Computed values

trilayer Ruddlesden–Popper Pr₄Ni₃O₁₀ (I4/mmm, tetragonal) by r2SCAN+U (remark: 4f moments left out; the magnetic order is undecided) -> total magnetic moment per atom 0.24 μB per atom
Ba(PF₆)₂ (barium hexafluorophosphate) (P1̄, triclinic) by rev-vdW-DF2 -> total magnetic moment per atom 0.00 μB per atom
inverse Heusler Mn₂CoGa (F4̄3m, cubic) by PBE -> total magnetic moment per atom 0.50 μB per atom [expt.: saturation moment per atom 0.525 μB (5 K, magnetometry)]
TiVO₄ (Cm, monoclinic) by r2SCAN+U -> total magnetic moment per atom 0.17 μB per atom
KMnFeP₂ (Cmme, orthorhombic) by r2SCAN+rVV10 -> total magnetic moment per atom 0.00 μB per atom
CaBeF₄ (calcium fluoroberyllate) (Cmcm, orthorhombic) by r2SCAN -> total magnetic moment per atom 0.00 μB per atom
TiF₃ (titanium(III) fluoride) (Pm, monoclinic) by r2SCAN+U -> total magnetic moment per atom 0.25 μB per atom
NaMgH3 (Pnma) by PBE -> total magnetic moment per atom 0.00 μB per atom
YCr(BO₃)₂ (R3̄, rhombohedral) by r2SCAN+U (remark: the magnetic order is undecided) -> total magnetic moment per atom 0.30 μB per atom
Ti₅Al₁₁ (I4̄m2, tetragonal) by r2SCAN -> total magnetic moment per atom 0.00 μB per atom
Hf₅NiSn₃ (P6₃/mcm, hexagonal) by r2SCAN -> total magnetic moment per atom 0.00 μB per atom
Ba₂SbCl₃ (Pnma, orthorhombic) by HSEsol -> total magnetic moment per atom 0.00 μB per atom
Cs₂PoO₃ (P3̄, trigonal) by PBE -> total magnetic moment per atom 0.00 μB per atom
Li₂TeI₄ (Cmcm, orthorhombic) by r2SCAN+D4 -> total magnetic moment per atom 0.00 μB per atom
BeBrF (P6̄2m, hexagonal) by r2SCAN+rVV10 -> total magnetic moment per atom 0.00 μB per atom
Lu₃YTeSe₅ (Cm, monoclinic) by optB86b-vdW -> total magnetic moment per atom 0.00 μB per atom
Tl₂PdI₄ (P2₁/c, monoclinic) by r2SCAN+rVV10 -> total magnetic moment per atom 0.00 μB per atom
Li2EuCu2 (I4/mmm) by r2SCAN -> total magnetic moment per atom 1.45 μB per atom
CsFeSiO4 (P31c) by r2SCAN+U -> total magnetic moment per atom 0.00 μB per atom
SrTi₂O₄ (Cmcm, orthorhombic) by r2SCAN -> total magnetic moment per atom 0.00 μB per atom
Pt₂Si₃ (P6₃/mmc, hexagonal) by r2SCAN -> total magnetic moment per atom 0.00 μB per atom
K₂Hg₃Se₄ (Pbcn, orthorhombic) by r2SCAN+rVV10 -> total magnetic moment per atom 0.00 μB per atom
Cs₃As₃P₄ (Cm, monoclinic) by r2SCAN -> total magnetic moment per atom 0.00 μB per atom
CsAgHfTe₃ (P2₁/m, monoclinic) by r2SCAN+rVV10 -> total magnetic moment per atom 0.00 μB per atom
Li₂TiCl₆ (R3̄, rhombohedral) by r2SCAN+rVV10 -> total magnetic moment per atom 0.00 μB per atom
Mn3As2 (P4/nmm) by r2SCAN -> total magnetic moment per atom 0.00 μB per atom [expt.: Mn3As2 (C2/m): saturation moment per atom 0.1938 μB (magnetometry)]
K₂Ca₃O₄ (R3̄m, rhombohedral) by r2SCAN+rVV10 -> total magnetic moment per atom 0.00 μB per atom
TaTe₂ (tantalum ditelluride) (Cm, monoclinic) by r2SCAN+rVV10 -> total magnetic moment per atom 0.11 μB per atom
LiMgOs₂O₈ (Cmmm, orthorhombic) by r2SCAN -> total magnetic moment per atom 0.00 μB per atom
CsRbSe₃ (Cmc2₁, orthorhombic) by r2SCAN -> total magnetic moment per atom 0.00 μB per atom
NaAuAs (P63/mmc) by r2SCAN -> total magnetic moment per atom 0.00 μB per atom
Cs₂ThI₃Cl₃ (R3m, rhombohedral) by r2SCAN -> total magnetic moment per atom 0.00 μB per atom